First-principles data

compound, symmetry, theory, result, expt.
manganese aluminum nitride (MnAl4N5), I-4, DFT (r2SCAN), volume 11 Å³ per atom, -
strontium calcium oxide (Sr3Ca2O5), C2/m, DFT (r2SCAN), energy above competing phases 31 meV/atom, -
hafnium(IV) nitride, Pnma, DFT (r2SCAN), volume 12 Å³ per atom, Hf3N4 (I-43d): volume = 10.75 Å³/atom (diffraction)
SnSbTe, R-3m, r²SCAN+rVV10, shear modulus 10 GPa; Young's modulus 25 GPa, -